MgZnO2 [P3m1], +3% biaxial strain in the (11-20) plane | DFT-LDA | lowest optical phonon at the zone centre (negative if imaginary) 117.7 cm⁻¹
ordered Ge0.375Si0.625 [Cmm2, orthorhombic], ε_[010] = -1.6%, uniaxial | GFN1-xTB (tight binding) | lowest optical phonon at the zone centre (negative if imaginary) 70.56 cm⁻¹
Sn3N4 [I-43d, cubic] | DFT (PBEsol) | lowest optical phonon at the zone centre (negative if imaginary) 73.99 cm⁻¹
trigonal Se [P3221] | PBE+D3(BJ) | lowest optical phonon at the zone centre (negative if imaginary) 127.5 cm⁻¹
GaP [Pa-3, cubic] | GFN1-xTB (tight binding) | lowest optical phonon at the zone centre (negative if imaginary) 70.38 cm⁻¹
ordered AlAs0.5Sb0.5 [P3m1, trigonal] | PET-MAD-S 1.6+D3(BJ) (machine-learned potential) | lowest optical phonon at the zone centre (negative if imaginary) 62.21 cm⁻¹
GeHf2N4 [P21/m, monoclinic] | MACE-MPA-0 (machine-learned potential) | lowest optical phonon at the zone centre (negative if imaginary) 73.51 cm⁻¹
ZnAl7 [P4/mmm, tetragonal] | r2SCAN meta-GGA | lowest optical phonon at the zone centre (negative if imaginary) 118.5 cm⁻¹
1T-SnS2, ε_[11-20] = -2%, uniaxial | PBE+D3(BJ) | lowest optical phonon at the zone centre (negative if imaginary) 196.9 cm⁻¹ | mean electronic relative permittivity 8.249 | long-wavelength refractive index (mean over directions) 2.872 [measured: unstrained SnS2 (P-3m1): electronic permittivity = 5.7 (along c, infrared reflectivity), refractive index = 2.16 (at 589 nm, least principal value)]
MgZnGa [I-4m2] | PET-MAD-S 1.6 (machine-learned potential) | lowest optical phonon at the zone centre (negative if imaginary) -32.09 cm⁻¹
Cu2AgIn [F-43m, cubic] | vdW-DF-C09 | lowest optical phonon at the zone centre (negative if imaginary) 136.5 cm⁻¹
LaAgO2 [R-3m, rhombohedral], ε_[0001] = -1%, uniaxial | DFT (PBEsol) | lowest optical phonon at the zone centre (negative if imaginary) 86.94 cm⁻¹
NaLiSe [P4/nmm] | PET-MAD-S 1.6+D3(BJ) (machine-learned potential) | lowest optical phonon at the zone centre (negative if imaginary) 107.6 cm⁻¹
ordered Al0.5Ga0.5N [P3m1, trigonal], same cell size and shape as AlInN2 | DFT (PBE) | lowest optical phonon at the zone centre (negative if imaginary) 179.2 cm⁻¹ | mean electronic relative permittivity 6.051 | long-wavelength refractive index (mean over directions) 2.460 [measured: Al0.5Ga0.5N (alloy, P63mc): electronic permittivity = 4.4 (film, in the basal plane, infrared ellipsometry)]
Cs6OI4 [R-3c, rhombohedral] | MACE-MPA-0 (machine-learned potential) | lowest optical phonon at the zone centre (negative if imaginary) 16.31 cm⁻¹
hexagonal CdTe | r2SCAN meta-GGA | lowest optical phonon at the zone centre (negative if imaginary) 28.48 cm⁻¹
FeSi2 [P4/mmm, tetragonal], ε_[100] = +1.5%, uniaxial | rVV10 (remark: doubtful: differences from other cells or methods may come from unequal k-meshes, smearings or other settings) | lowest optical phonon at the zone centre (negative if imaginary) 220.7 cm⁻¹
cubic SrHfO3 [Pm-3m, cubic] | DFT-LDA | lowest optical phonon at the zone centre (negative if imaginary) -61.58 cm⁻¹ | mean electronic relative permittivity 4.377 | long-wavelength refractive index (mean over directions) 2.092 | birefringence (extraordinary less ordinary index) 0.000
LaSrBi [Imm2, orthorhombic] | PET-MAD-S 1.6 (machine-learned potential) | lowest optical phonon at the zone centre (negative if imaginary) 49.07 cm⁻¹
MoP [P-6m2] | DFT (PBE) | lowest optical phonon at the zone centre (negative if imaginary) 393.7 cm⁻¹
PtS2 [P-3m1], +1.6% biaxial strain in the (0001) plane | GFN1-xTB (tight binding) | lowest optical phonon at the zone centre (negative if imaginary) -137.0 cm⁻¹
HfZr2WF12 [R-3m] | PET-OMat-S (machine-learned potential) (remark: doubtful: it relaxed to a cell whose proportions differ from the given one's by over 8%) | lowest optical phonon at the zone centre (negative if imaginary) 37.25 cm⁻¹
AgAsO2 [C2], +1.5% uniaxial strain along [001] | DFT (PBEsol) | lowest optical phonon at the zone centre (negative if imaginary) 49.49 cm⁻¹ | mean electronic relative permittivity 4.621 | long-wavelength refractive index (mean over directions) 2.150
InAuNiSn [P3m1, trigonal] | PET-OMat-S (machine-learned potential) | lowest optical phonon at the zone centre (negative if imaginary) 91.49 cm⁻¹